formula	space group	functional	result	observed
NaCu2PSe3S	Cm	PET-OMAD-S (machine-learned potential)	polycrystalline transverse sound velocity 1.859 km s⁻¹; elastic Debye temperature θ<sub>D</sub> 226.2 K	-
TaNi<sub>3</sub>	Pm-3m, no. 221	GGA-PBEsol	atomic volume 12.0 Å³/atom	TaNi3 (Pmmn): volume = 12.34 Å³/atom (diffraction)